DFT results

- NbMoN2 [Pmm2], constrained to the WMoN2 lattice: GGA-PBEsol avg. NN distance rNN 2.173 Å, avg. NN distance at the Nb site (6 neighbors) 2.181 Å
- MnCuCd2 [P4/mmm], +2.4% (001) biaxial strain, out-of-plane dimension fixed: GGA-PBE magnetic moment 0.96 μB per atom
- palmierite-type Sr3P2O8: DFT-LDA mean atomic volume 12.2 Å³/atom [experiment: volume = 12.76 Å³/atom (300 K, diffraction)]
- NbSnS4 [C2/m]: rev-vdW-DF2 crystal density 4.354 g cm⁻³, avg. NN distance rNN 2.500 Å, cell length a 13.00 Å, lattice constant b 3.541 Å, length of lattice vector c 6.485 Å, interaxial angle β in the conventional cell 119.7 degrees
- MgZnO2 [P3m1]: DFT-LDA calculated band gap 1.66 eV [experiment: Mg0.5Zn0.5O (alloy): band gap = 4.5 eV (film, metastable solid solution)]
- YTOS (Y2Ti2O5S2) [I4/mmm], P = 4 GPa: MACE-MPA-0 (machine-learned potential) mean atomic volume 14.8 Å³/atom
- YTlGe [Cmcm]: GGA-PBE crystal density 8.289 g cm⁻³, avg. NN distance rNN 3.019 Å, cell length a 4.669 Å, lattice constant b 10.34 Å, length of lattice vector c 6.074 Å, avg. NN distance at the Tl site (10 neighbors) 3.193 Å
- LiCuO2 [R-3m]: MACE-MPA-0 (machine-learned potential) (remark: not the ground state) formation energy -1.15 eV/atom
- La2PdNiGa4 [Amm2], uniaxial strain ∥ [010]: -1%: PET-OMat-S (machine-learned potential) mean atomic volume 20.8 Å³/atom
- TiNi [Pmma], at 9 GPa: PET-OMAD-S (machine-learned potential) mean atomic volume 12.3 Å³/atom [experiment: TiNi (P21/m) at ambient pressure: volume = 13.70 Å³/atom (diffraction)]
- titanium dioxide (TiO2) [P4_2/mnm], constrained to the SnO2 lattice: GGA-PBEsol calculated band gap 1.47 eV [experiment: unstrained TiO2 (anatase, I41/amd): band gap = 3.2 eV (bulk value)]
- Ni3AgIn2 [I4mm]: SevenNet-0 (machine-learned potential) bulk modulus B 109 GPa